BaBPF10 (P-62m): calculated and measured properties

Lattice constant a. Calculations give 10.58 Å with PBE. Measurements give 10.225 Å (single crystal, 200 K, single-crystal X-ray diffraction).

Lattice constant c. Calculations give 6.235 Å with PBE. In the lab it is 6.154 Å (single crystal, 200 K, single-crystal X-ray diffraction).